Computed values

strontium hafnium titanium oxide Sr2HfTiO6 in I4/m, (100) surface plane, 5.6 Å film by LDA+U (remark: doubtful: it includes the strain energy of another functional's geometry) => surface energy 1.30 J/m²
BiSc3SeTe5 in Cm by PBE+D3(BJ) => lattice constant a 14.42 Å, lattice constant b 3.914 Å, lattice constant c 10.03 Å, density 6.251 g/cm³, mean distance to the nearest neighbour 2.809 Å, β of the conventional cell 95.60 °
Hg2SSe(010) in Cm, 10.6 Å film by DFT (PBE) => ionization energy 5.42 eV
In4Se3S in Cm by PBE+D3(BJ) => formation energy -0.51 eV per atom
Nb2O5 in Pbam, Sn substituting for Nb, 1 in 8 by DFT (PBEsol) (remark: doubtful: the cell isn't fully relaxed) => net spin moment of the cell 1 μB, largest spin moment on one atom 0.225 μB
FeSbS in P2_1/c by DFT (PBEsol) => lattice constant a 5.975 Å, lattice constant b 5.843 Å, lattice constant c 5.960 Å, density 7.261 g/cm³, mean distance to the nearest neighbour 2.293 Å, β of the conventional cell 112.8 °; vs experiment: a = 6.049, b = 5.934, c = 6.051 Å (single crystal, single-crystal X-ray diffraction, on the paper's own axes), density 6.94 g/cm³ (gudmundite, X-ray density)
sodium silver fluoride Na3AgF4 in Pm-3m by PET-MAD-S 1.6 (machine-learned potential) => shear modulus (Hill average) 22.06 GPa, Young's modulus (Hill average) 58.40 GPa, highest zone-centre vibration of the computed cell 317.0 cm⁻¹, energy of mixing from AgF and NaF in the Fm-3m structure 32.43 meV/atom, Poisson's ratio (Hill average) 0.324, longitudinal speed of sound in a polycrystal 4.628 km/s
B2 cobalt aluminide(110), 6.0 Å film by DFT (PBE) => density of states within about 0.2 eV of the Fermi level 0.913 states/eV per atom
Cd2SeS(100) in Pmn2_1, 4.3 Å film by HSE06@PBE => electron affinity 3.63 eV
K5Cl3Br2 in Immm by PET-OMat-S (machine-learned potential) => formation energy -2.01 eV per atom
MoO2 (molybdenum dioxide) in Fd-3m, (001) surface plane, 8.1 Å film by DFT (PBEsol) => electron affinity 4.29 eV
tetragonal strontium carbide in I4/mmm, neutral point defect V_C, 48-atom cell, C-rich by PBE+D3 (remark: doubtful: it includes the strain energy of another functional's geometry) => formation energy 2.90 eV
gold phosphide Au2P3 in C2/m, point defect As_P (3-fold site), 16.7% As by DFT (r2SCAN) => lattice constant a 5.911 Å, lattice constant b 14.55 Å, lattice constant c 4.809 Å, mean distance from the doped site to its 3 nearest neighbours 2.373 Å, change in volume per atom 2.418 %
1T-titanium ditelluride in P-3m1, 2D form, 3 layers by DFT (r2SCAN) => density of states within about 0.2 eV of the Fermi level 0.396 states/eV per atom
HfTeS2 in P2_1/m by PBE+D3(BJ) => lattice constant a 5.053 Å, lattice constant b 3.707 Å, lattice constant c 9.595 Å, density 7.001 g/cm³, mean distance to the nearest neighbour 2.580 Å, β of the conventional cell 102.3 °
intermetallic Mg5In(10-10) in P-62m, 14.4 Å film by DFT (r2SCAN) => calculated band gap 0.00 eV